{"formula": "(110)-oriented Sc6Ni8Pt8Si7 surface", "sg": "Fm-3m", "xc": "r2SCAN meta-GGA", "specific surface energy [J m-2]": 1.75}
{"formula": "NaMn2FeO4", "sg": "Pmn21", "xc": "r2SCAN+U", "formation energy from the elements [eV/atom]": -1.88}
{"formula": "Li6Mn2ON2S", "sg": "R3m", "xc": "r2SCAN meta-GGA", "net spin moment [Bohr magnetons per atom]": 0.00}
{"formula": "CuIn2GeO6", "sg": "P21/c", "xc": "r2SCAN meta-GGA", "density ρ [g/cc]": 7.02, "formation energy ΔEcp relative to the most competing phases [meV per atom]": 48, "cohesive energy [eV/atom]": 4.54}
{"formula": "Ba3RuP3", "sg": "P-1", "xc": "r2SCAN meta-GGA", "density ρ [g/cc]": 5.03, "formation energy ΔEcp relative to the most competing phases [meV per atom]": 102, "cohesive energy [eV/atom]": 4.32, "density of states at the Fermi level [per eV per atom]": 0.13}
{"formula": "BaV3Rh5", "sg": "Cmcm", "xc": "r2SCAN meta-GGA", "formation energy from the elements [eV/atom]": -0.33}
{"formula": "MgCr2C", "sg": "P63/mmc", "xc": "GGA-PBEsol", "bulk modulus [GPa]": 133}
{"formula": "Sr2TiVN4", "sg": "P4/nmm", "case": "u: 4.0, double counting: following, bands: pbesol, kelvin: 600", "xc": "PBEsol+DMFT at 600 K with U = 4 eV, paramagnetic", "DMFT bandgap Eg in the PM phase [eV]": 0.0, "mass enhancement m*/m from DFT+DMFT": 3.05, "γ per formula unit (DMFT) [mJ/(mol K²)]": 22.7, "max. long-lived local moment mz (DMFT, PM phase) [Bohr magnetons]": 0.80, "largest equal-time local moment along one axis in DMFT [Bohr magnetons]": 1.69}
{"formula": "ZnInHfN3", "sg": "P21", "xc": "r2SCAN meta-GGA", "net spin moment [Bohr magnetons per atom]": 0.00}
{"formula": "(10-12)-oriented Cr3TeSe2 surface", "sg": "P63/mmc", "xc": "r2SCAN+rVV10", "specific surface energy [J m-2]": 0.72}
{"formula": "Mo3GaC2", "sg": "P-6m2", "xc": "r2SCAN meta-GGA", "volume [Å³ per atom]": 12.1}
{"formula": "KBe5Al4B11O28", "sg": "P2", "xc": "r2SCAN meta-GGA", "density ρ [g/cc]": 3.23, "formation energy ΔEcp relative to the most competing phases [meV per atom]": -23, "cohesive energy [eV/atom]": 6.56}
{"formula": "WFe4B2P", "sg": "I4/mcm", "xc": "r2SCAN meta-GGA", "maximum local magnetic moment [Bohr magnetons]": 2.28, "spontaneous magnetization [T]": 0.00, "spin polarization ratio at the Fermi energy (absolute value) [%]": 0.00, "energy advantage of parallel spin alignment over the best alternative arrangement [meV per magnetic atom]": -66}
{"formula": "RuSb2", "sg": "Pa-3", "xc": "r2SCAN+rVV10", "calculated band gap [eV]": 0.00, "expt.": "RuSb2 (marcasite, Pnnm): band gap 0.29 eV (single crystal, electrical resistivity)"}
{"formula": "Ag2TaSbO6", "sg": "Fmmm", "xc": "r2SCAN+rVV10", "volume [Å³ per atom]": 15.8}
{"formula": "Cd3InCr8AsS15", "sg": "Pm", "xc": "r2SCAN meta-GGA", "maximum local magnetic moment [Bohr magnetons]": 2.83, "spontaneous magnetization [T]": 0.51, "energy advantage of parallel spin alignment over the best alternative arrangement [meV per magnetic atom]": 8}
{"formula": "wurtzite BeSe", "sg": "P63mc", "xc": "r2SCAN+rVV10", "density ρ [g/cc]": 4.28, "cohesive energy [eV/atom]": 4.23, "expt.": "BeSe (F-43m): cohesive energy 725 kJ/mol (heats of formation); BeSe (sphalerite, F-43m): density 4.315 g/cm³"}
{"formula": "La2Rh3C2", "sg": "P2/m", "xc": "r2SCAN meta-GGA", "net spin moment [Bohr magnetons per atom]": 0.00}
{"formula": "ScHf4CoPd14", "sg": "P4/m", "case": "double counting: fixed, bands: pbesol, kelvin: 600", "xc": "PBEsol+DMFT at 600 K with a fixed double counting, paramagnetic", "DMFT bandgap Eg in the PM phase [eV]": 0.0, "mass enhancement m*/m from DFT+DMFT": 1.60, "γ per formula unit (DMFT) [mJ/(mol K²)]": 29.4, "max. long-lived local moment mz (DMFT, PM phase) [Bohr magnetons]": 0.64, "largest equal-time local moment along one axis in DMFT [Bohr magnetons]": 1.44}
{"formula": "YB3O6", "sg": "P-1", "xc": "r2SCAN+rVV10, harmonic", "frequency of the lowest-lying optic mode at the Brillouin-zone centre (r²SCAN, imaginary taken as negative) [1/cm]": 103, "maximum Γ-point phonon frequency ω_max (r²SCAN, no non-analytic term correction) [1/cm]": 1461, "softest cell-doubling zone-boundary phonon in r2SCAN (imaginary frequencies given as negative) [1/cm]": 56, "r²SCAN minimum phonon frequency (negative if imaginary, otherwise set to 0) [1/cm]": 0, "highest phonon frequency calculated with r2SCAN [1/cm]": 1580, "centre of gravity of the r²SCAN vibrational density of states [1/cm]": 615}
{"formula": "Na3InSnVO6", "sg": "C2", "xc": "r2SCAN+U", "density ρ [g/cc]": 5.24, "formation energy ΔEcp relative to the most competing phases [meV per atom]": 51}
{"formula": "WTeSe", "sg": "Cm", "xc": "HSE06 hybrid DFT", "calculated band gap [eV]": 1.41}
{"formula": "Mo2CrB6", "sg": "R-3m", "xc": "r2SCAN meta-GGA", "maximum local magnetic moment [Bohr magnetons]": 2.27, "spontaneous magnetization [T]": 0.00, "spin polarization ratio at the Fermi energy (absolute value) [%]": 0.00, "energy advantage of parallel spin alignment over the best alternative arrangement [meV per magnetic atom]": -29}
{"formula": "Co4NiIr5", "sg": "P2/m", "xc": "r2SCAN meta-GGA", "density ρ [g/cc]": 16.29, "cohesive energy [eV/atom]": 5.86, "density of states at the Fermi level [per eV per atom]": 0.953}